Formula & Symmetry & Case & Functional & Mean atomic volume [Å^3/atom] & experiment \\
\hline
ordered ZnSe$_{0.8}$S$_{0.2}$ & #82 & - & DFT-r2SCAN & 22 & - \\
CaMg$_{2}$Sb$_{2}$ & #164 & - & DFT-HSE06 & 28 & volume = 28.51 Å³/atom (diffraction) \\
Hf$_{3}$V$_{2}$Ga$_{6}$ & #59 & - & DFT-r2SCAN & 17 & - \\
Mg$_{8}$GaSb$_{7}$F$_{40}$ & #1 & - & DFT-r2SCAN & 14 & - \\
CrZr27Te26 & Amm2 & - & DFT-r2SCAN & 24 & - \\
Ac2CI2 & R-3m & no spin & r2SCAN+rVV10 & 35 & - \\
Sn$_{8}$Ge$_{15}$VO$_{48}$ & #1 & - & DFT-r2SCAN & 13 & - \\
orthorhombic CoTe2 & Pnnm & - & r2SCAN+rVV10 & 22 & volume = 21.60 Å³/atom (diffraction) \\
Tb16FeP15 & Im-3m & - & DFT-PBEsol & 22 & - \\
Fe2VSe3 & P21/m & - & r2SCAN+rVV10 & 20 & - \\
Pd$_{2}$In & #62 & - & DFT-r2SCAN & 17 & - \\
LiBaSb & #194 & - & r2SCAN+rVV10 & 32 & volume = 31.22 Å³/atom (293 K, diffraction) \\
Ti5Si3B & P63/mcm & - & DFT-r2SCAN & 14 & - \\
BiAsTeSe$_{2}$ & #160 & - & vdW-DF3-opt2 & 27 & - \\
AgCuHgSiSe$_{4}$ & #82 & - & DFT-r2SCAN & 24 & - \\
ScMgNi & #189 & - & DFT-r2SCAN & 18 & - \\
Y3NbO7 & C2221 & - & DFT-HSE06 & 13 & - \\
Zr2TiAl3 & P63/mmc & - & DFT-r2SCAN & 18 & - \\
KRh$_{4}$As$_{12}$ & #204 & - & r2SCAN+rVV10 & 18 & - \\
PrNi$_{5}$Sn & #194 & - & DFT-r2SCAN & 15 & - \\
LiGe$_{2}$Te$_{3}$ & #62 & - & r2SCAN+rVV10 & 27 & - \\
MgIn2GeN4 & I-42m & - & DFT-HSE06 & 14 & - \\
BaMn$_{2}$Fe$_{4}$O$_{11}$ & #194 & - & r2SCAN+U & 11 & - \\
Sr$_{16}$V$_{12}$O$_{39}$ & #2 & - & r2SCAN+U & 12 & - \\
K2Sn2O3 & I213 & - & r2SCAN+rVV10 & 20 & K2Sn2O3 (R-3m): volume = 21.28 Å³/atom (diffraction) \\
Ga(NH$_{3}$)$_{3}$F$_{3}$ & #14 & - & r2SCAN+rVV10 & 8 & - \\
In$_{3}$SbTe$_{2}$ & #71 & - & r2SCAN+rVV10 & 29 & - \\
GaNbO3 & C2/m & - & DFT-r2SCAN & 17 & - \\
AgSbTe & #12 & - & DFT-r2SCAN & 30 & - \\
Sm$_{2}$Ga$_{2}$Se & #166 & - & DFT-r2SCAN & 23 & - \\
TiCu$_{3}$Al & #166 & - & DFT-r2SCAN & 13 & - \\
La$_{3}$ScO$_{6}$ & #14 & - & DFT-r2SCAN & 15 & - \\